Rh2Si2U in Fmmm, #69
functional: PBEsol+SOC
net magnetization: 0.00 Bohr magnetons per atom

MoRu2Ti in P4/mmm, #123, (100)-plane biaxial strain: +1.6%
functional: r2SCAN meta-GGA
average volume per atom: 14.8 Å^3/atom

O6Pb2TaZr in Fm-3m, #225
functional: HSE06 hybrid DFT
formation energy per atom: -2.25 eV per atom

rock-salt CdO
functional: GGA-PBEsol
remark: without LO-TO splitting
maximum zone-center phonon frequency (no LO-TO splitting): 259 cm^-1
measured: highest zone-centre phonon 262 cm⁻¹ (rocksalt, infrared measurements)